Computed values

When ordered Zn0.5Cd0.5S0.5Se0.5 in Cm, monoclinic ((001) biaxial strain, ε = -0.5%) is calculated with Stillinger-Weber (force field), the volume is 23.6 Å³ per atom.

When ordered Rb0.25K0.5Na0.25Cl in P2/m, monoclinic is calculated with rSCAN, the volume is 30.0 Å³ per atom.

When Zn6S5Te in Cm, monoclinic (uniaxial [010] strain of +1%) is calculated with PET-OMat-S (machine-learned potential), the volume is 21.7 Å³ per atom.

We ran DFT (PBEsol) on ordered Cu2SiTe2.5S0.5 in Cm, monoclinic and found that its volume is 23.8 Å³ per atom.

Measurements on unstrained HfO2 (P21/c) find a volume of 11.53 Å³/atom (diffraction). We ran DFT (PBEsol) on tetragonal hafnium oxide ((001) biaxial strain, ε = -1.2%) and found that its volume is 10.6 Å³ per atom.

We ran DFT (PBEsol) on ordered AlP0.2Sb0.8 in R3m, rhombohedral and found that its volume is 27.3 Å³ per atom.

When intermetallic TaMoGa in I4mm, tetragonal is calculated with DFT (PBEsol), the volume is 15.9 Å³ per atom.

When BiRb2IO6 in Fm-3m, cubic is calculated with DFT-LDA, the volume is 15.1 Å³ per atom.

We ran BEEF-vdW on In3CuSb2Te2 in P-4m2, tetragonal and found that its volume is 34.8 Å³ per atom.

When intermetallic Sc2Zr2Au in I4/mmm, tetragonal is calculated with DFT (PBEsol), the volume is 21.0 Å³ per atom.

When intermetallic W5TiAl2 in P-4m2, tetragonal is calculated with mBEEF, the volume is 15.0 Å³ per atom.

We ran HSE06 hybrid DFT on intermetallic BaCuInSn2 in Imm2, orthorhombic and found that its volume is 26.8 Å³ per atom.

When sodium palladium hydride (NaPd2H) in Fd-3m, cubic is calculated with optB88-vdW, the volume is 16.3 Å³ per atom.

We ran HSEsol on intermetallic AuAgIn2 in Pm, monoclinic and found that its volume is 20.2 Å³ per atom.

When NaAuH2 in R-3m is calculated with PBEsol+D3, the volume is 13.4 Å³ per atom.

We ran GFN1-xTB (tight binding) on ordered In0.8Al0.2P0.8Sb0.2 in Imm2, orthorhombic (uniaxial [010] strain of -0.75%) and found that its volume is 26.4 Å³ per atom.

When tin carbide in R3m, rhombohedral is calculated with r2SCAN meta-GGA, the volume is 16.1 Å³ per atom.

We ran HISS on Au3Al in P-6m2 and found that its volume is 17.0 Å³ per atom.

We ran WC on LaY2LuO6 in P3m1 and found that its volume is 13.8 Å³ per atom.

We ran OFR2 on AgRu7 in P4/mmm and found that its volume is 13.9 Å³ per atom.

Experiment gives unstrained Bi2O2Se (I4/mmm) a volume of 18.49 Å³/atom (diffraction). When bismuth oxyselenide in I4/mmm, tetragonal ((100) biaxial strain, ε = +1%) is calculated with DFT-LDA, the volume is 18.4 Å³ per atom.

When CaTiO3 (Pnma) is measured, the volume is 11.17 Å³/atom (diffraction). We ran rigid-ion Morse (force field) on calcium titanate in R3c, rhombohedral (remark: doubtful) and found that its volume is 11.3 Å³ per atom.

We ran r2SCAN meta-GGA on calcium bismuth oxide (Ca2Bi2O7) in P-1, triclinic and found that its volume is 16.0 Å³ per atom.

In the lab, unstrained PtTi (Pm-3m) shows a volume of 16.26 Å³/atom (diffraction). We ran r2SCAN+SOC on α-PtTi ((001) biaxial strain, ε = -1%) and found that its volume is 15.2 Å³ per atom.